First-principles data

BN (space group F-43m) was studied in DFT (LDA), where its energy of formation equals -1.64 eV per atom. In the lab, it shows a formation enthalpy of -266.9 kJ/mol (powder, 298.15 K, fluorine bomb calorimetry). ordered GaTe0.25Se0.75 (space group P3m1) was studied in r2SCAN+D4 (remark: doubtful: it includes the strain energy of another functional's geometry), where its energy of formation equals -0.59 eV per atom. Within DFT (r2SCAN), AlTaO4 (space group P-4m2) (remark: doubtful: it includes the strain energy of another functional's geometry) is found to have an energy of formation of -3.01 eV per atom. Within SevenNet-l3i5+D3(BJ) (machine-learned potential), BaSrZr2O6 (space group P4/mmm) is found to have an energy of formation of -3.30 eV per atom. Li2Nb3S6Te (space group Amm2) was studied in DFT (LDA), where its energy of formation equals -1.36 eV per atom. orthorhombic GeSe was studied in DFT (LDA), where its energy of formation equals -0.22 eV per atom. Measurements on it find a formation enthalpy of -50.3 kJ/mol (298.15 K, fluorine combustion calorimetry). Within DFT (LDA), hexagonal GaTe (space group P63/mmc) is found to have an energy of formation of -0.31 eV per atom. When GaTe (C2/m) is measured, the formation enthalpy is -78.8 kJ/mol, or -0.40835 eV/atom (298 K, calorimetry). Within DFT (PBEsol), KBiF4 (space group R-3m) is found to have an energy of formation of -2.57 eV per atom. Within DFT (LDA), GeSc2Se2Te2 (space group R-3m) is found to have an energy of formation of -0.38 eV per atom. WMo2ReS8 (space group P3m1) was studied in DFT (PBE) (remark: doubtful: it includes the strain energy of another functional's geometry), where its energy of formation equals -0.72 eV per atom. Ag2PdSn (space group F-43m) was studied in DFT (PBEsol), where its energy of formation equals -0.20 eV per atom. Pd2IrNiGe2 (space group P-6m2) was studied in DFT (PBEsol), where its energy of formation equals -0.31 eV per atom. Sr2YSbO6 (space group I4/m) was studied in DFT (PBE), where its energy of formation equals -2.69 eV per atom. Within MACE-MPA-0 (machine-learned potential), InGa2BP4 (space group P3m1) is found to have an energy of formation of -0.09 eV per atom. Within DFT (PBE), ordered InP0.75Sb0.25 (space group Cm) is found to have an energy of formation of -0.17 eV per atom. Mg2ScNbO6 (space group P4/mmm) was studied in SevenNet-0 (machine-learned potential), where its energy of formation equals -2.38 eV per atom. LiCu3Ru2S6 (space group C2/m) was studied in MS2 (remark: doubtful: it includes the strain energy of another functional's geometry), where its energy of formation equals -0.24 eV per atom. ordered In0.25Ga0.75Te (space group P3m1) was studied in rev-vdW-DF2, where its energy of formation equals -0.30 eV per atom. Sc4YInN6 (space group Pm) was studied in DFT (PBEsol), where its energy of formation equals -1.61 eV per atom. Within DFT (PBEsol), Li2CuP (space group Cmcm) is found to have an energy of formation of -0.53 eV per atom. Within PET-MAD-S 1.6 (machine-learned potential), ordered Sn0.5Ge0.1Si0.4 (space group R3m) is found to have an energy of formation of 0.19 eV per atom. TaZrRuN3 (space group P-6) was studied in AM05 (remark: doubtful: it includes the strain energy of another functional's geometry), where its energy of formation equals -0.57 eV per atom. Within PET-OMat-S (machine-learned potential), Ni2Co5Pt3 (space group P3m1) is found to have an energy of formation of 0.05 eV per atom. Within MACE-MPA-0 (machine-learned potential), ordered Zr0.25Ti0.75Si (space group Pm) is found to have an energy of formation of -0.79 eV per atom.